Formula	Symmetry	Case	Method	Remark	Result	experiment
YPtAg2	I4/mmm	-	r2SCAN	-	unit-cell edge length a 4.048 Å; lattice parameter c 9.201 Å; density 11.01 g/cm³; avg. NN distance r$_{NN}$ 2.862 Å; minimum atomic pair distance r$_{min}$ 2.862 Å	-
Hf3WAl8	Cm	-	r2SCAN	-	unit-cell edge length a 8.968 Å; b-axis length 5.178 Å; lattice parameter c 8.987 Å	-
NiAl8	I4/mmm	Ga substituting for Al (next to 11 Al and 1 Ni), 1 in 24	r2SCAN	-	unit-cell edge length a 8.326 Å; lattice parameter c 3.904 Å; average of the 12 shortest interatomic distances from the doping site 2.808 Å; ΔV/V (per-atom volumes) 0.203 %	-
Sr$_2$Sn$_2$Bi	-	(110)-oriented slab, thickness: approx. 9 Å, indexing: ordered cell	PBEsol	-	unit-cell edge length a 4.526 Å; b-axis length 8.250 Å; avg. NN distance r$_{NN}$ 3.147 Å; thickness t measured between outermost atomic centres 7.039 Å	-
monoclinic HfTiV$_8$Si$_6$	C2	-	r2SCAN	-	unit-cell edge length a 10.67 Å; b-axis length 9.562 Å; lattice parameter c 4.739 Å	-
monoclinic BaAgNiF$_6$	C2	-	PBEsol	-	unit-cell edge length a 5.803 Å; b-axis length 9.682 Å; lattice parameter c 5.189 Å; density 4.763 g/cm³; avg. NN distance r$_{NN}$ 2.020 Å; average nearest-neighbor distance around Ag (CN = 6) 2.312 Å	-
D022 tantalum trialuminide	-	Ti replacing Al (Ti$_{\mathrm{Al}}$) (site 1 of 2), dopant: Ti, 2.08%	r2SCAN	-	unit-cell edge length a 3.846 Å; lattice parameter c 8.488 Å; average of the 12 shortest interatomic distances from the doping site 2.827 Å; ΔV/V (per-atom volumes) 0.361 %	-
Sr3ZrFe2O9	P-3m1	Rh substituting for Fe, 1 in 6	r2SCAN	-	unit-cell edge length a 5.557 Å; lattice parameter c 6.828 Å; average of the 6 shortest interatomic distances from the doping site 1.994 Å; ΔV/V (per-atom volumes) 0.073 %	-
2H-niobium disulfide	-	-	r²SCAN+D3(BJ)	-	unit-cell edge length a 3.333 Å; lattice parameter c 11.95 Å	a = 3.33, c = 11.95 Å (X-ray diffraction)
Ir2ZnAl	Fm-3m	-	r2SCAN	-	unit-cell edge length a 5.991 Å; density 14.73 g/cm³; avg. NN distance r$_{NN}$ 2.594 Å; minimum atomic pair distance r$_{min}$ 2.594 Å	-
tetragonal PtPd$_2$Al	I4/mcm	-	r2SCAN	-	unit-cell edge length a 5.390 Å; lattice parameter c 8.020 Å; density 12.40 g/cm³; avg. NN distance r$_{NN}$ 2.567 Å; minimum atomic pair distance r$_{min}$ 2.524 Å	-
orthorhombic Ba$_3$ZrTi$_2$O$_9$	Amm2	S replacing O (S$_{\mathrm{O}}$) (next to 1 Ti), substituted fraction x = 1/18	r2SCAN	-	unit-cell edge length a 12.03 Å; b-axis length 5.972 Å; lattice parameter c 6.005 Å; mean shortest interatomic distance from the doping site 2.347 Å; ΔV/V (per-atom volumes) 4.318 %	-
tetragonal BaRh$_4$Si$_4$	I4/m	-	r2SCAN	-	unit-cell edge length a 8.726 Å; lattice parameter c 4.118 Å	-
Zr$_3$TiS$_8$	-	atomically thin sheet	r2SCAN	-	unit-cell edge length a 7.263 Å; thickness t measured between outermost atomic centres 2.917 Å	-
trigonal Hf$_6$CuAs$_2$	P31m	-	r2SCAN	-	unit-cell edge length a 7.363 Å; lattice parameter c 3.629 Å	-
triclinic Ba$_2$Mg$_2$Ga	P-1	Si replacing Ga (Si$_{\mathrm{Ga}}$), substituted fraction x = 1/6	r2SCAN	-	unit-cell edge length a 7.081 Å; b-axis length 7.082 Å; lattice parameter c 7.991 Å; average of the 4 shortest interatomic distances from the doping site 2.876 Å; ΔV/V (per-atom volumes) -0.906 %	-
monoclinic CoSe$_2$ (cobalt diselenide)	C2/m	-	r2SCAN	-	unit-cell edge length a 17.84 Å; b-axis length 3.541 Å; lattice parameter c 4.883 Å; density 7.007 g/cm³; avg. NN distance r$_{NN}$ 2.349 Å; lattice parameter β (conventional cell) 90.33 degrees	CoSe2 (Pa-3): density 7.1618 g/cm³ (300 K)
potarite (PdHg)	-	Au replacing Pd (Au$_{\mathrm{Pd}}$), dopant: Au, 25%	r2SCAN	doubtful	unit-cell edge length a 3.023 Å; lattice parameter c 3.971 Å	-
tetragonal La$_2$AuIn$_8$	P4/mmm	Gd replacing La (Gd$_{\mathrm{La}}$), substituted fraction x = 1/8	PBEsol	-	unit-cell edge length a 4.761 Å; lattice parameter c 12.19 Å; average of the 13 shortest interatomic distances from the doping site 3.319 Å; ΔV/V (per-atom volumes) -0.642 %	-
tetragonal MgPd$_3$Au$_{12}$	P4/mmm	-	r2SCAN	-	unit-cell edge length a 4.094 Å; lattice parameter c 16.14 Å	-
monoclinic Sc$_3$ZrO$_6$	P2$_1$/m	Br replacing O (Br$_{\mathrm{O}}$) (site 2 of 6), substituted fraction x = 1/24	r2SCAN	-	unit-cell edge length a 8.764 Å; b-axis length 3.193 Å; lattice parameter c 8.690 Å; average of the 4 shortest interatomic distances from the doping site 2.554 Å; ΔV/V (per-atom volumes) 4.853 %	-
PtAu3	-	(11-20) film, about 7 Å thick ({110} on the underlying cubic axes)	PBEsol	-	unit-cell edge length a 4.908 Å; b-axis length 9.601 Å; avg. NN distance r$_{NN}$ 2.736 Å; thickness t measured between outermost atomic centres 5.663 Å	-
rhombohedral In$_3$Se$_2$	R-3m	P replacing Se (P$_{\mathrm{Se}}$), substituted fraction x = 1/14	r2SCAN	-	unit-cell edge length a 4.096 Å; lattice parameter c 27.33 Å; average of the 6 shortest interatomic distances from the doping site 2.797 Å; ΔV/V (per-atom volumes) -1.879 %	-
orthorhombic InBiO$_4$	Cmmm	-	r2SCAN	-	unit-cell edge length a 6.797 Å; b-axis length 7.051 Å; lattice parameter c 3.348 Å	-
tetragonal Sc$_3$Pt$_2$In	P4/mmm	-	r2SCAN	-	unit-cell edge length a 3.324 Å; lattice parameter c 10.52 Å; density 9.142 g/cm³; avg. NN distance r$_{NN}$ 2.873 Å; minimum atomic pair distance r$_{min}$ 2.808 Å	-
CaMg4Au2	P42/mnm	Na substituting for Ca, 1 in 4	r2SCAN	-	unit-cell edge length a 8.350 Å; lattice parameter c 4.413 Å; average of the 18 shortest interatomic distances from the doping site 3.588 Å; ΔV/V (per-atom volumes) 0.277 %	-
monoclinic Ge$_3$C$_4$	Cm	P replacing Ge (P$_{\mathrm{Ge}}$) (site 4 of 6), substituted fraction x = 1/18	r2SCAN	-	unit-cell edge length a 14.58 Å; b-axis length 2.719 Å; lattice parameter c 10.64 Å; mean shortest interatomic distance from the doping site 2.015 Å; ΔV/V (per-atom volumes) 0.051 %	-
delta-Al$_3$Ni$_2$	-	Ag replacing Ni (Ag$_{\mathrm{Ni}}$), substituted fraction x = 1/12	r2SCAN	-	unit-cell edge length a 4.027 Å; lattice parameter c 4.912 Å; average of the 11 shortest interatomic distances from the doping site 2.636 Å; ΔV/V (per-atom volumes) 2.303 %	-
2H-molybdenum diselenide	-	vanadium replacing Mo, dopant: V, 25%	r²SCAN+D3(BJ)	-	unit-cell edge length a 3.307 Å; lattice parameter c 12.95 Å; average of the 6 shortest interatomic distances from the doping site 2.482 Å; ΔV/V (per-atom volumes) -0.177 %	-
AgAuS2	P21/c	Se substituting for S (3-fold site), 6.25% Se	HSE06	-	unit-cell edge length a 6.313 Å; b-axis length 8.956 Å; lattice parameter c 6.486 Å; average of the 3 shortest interatomic distances from the doping site 2.501 Å; ΔV/V (per-atom volumes) 0.831 %	-
monoclinic InAsS	P2$_1$/m	Cd replacing In (Cd$_{\mathrm{In}}$), substituted fraction x = 1/8	PBEsol	-	unit-cell edge length a 3.988 Å; b-axis length 3.782 Å; lattice parameter c 8.502 Å; average of the 6 shortest interatomic distances from the doping site 2.741 Å; ΔV/V (per-atom volumes) 0.578 %	-
InGa3Te3Se	P3m1	As substituting for Se, 1 in 4	r²SCAN+D3(BJ)	-	unit-cell edge length a 4.076 Å; lattice parameter c 16.71 Å; average of the 3 shortest interatomic distances from the doping site 2.590 Å; ΔV/V (per-atom volumes) -1.077 %	-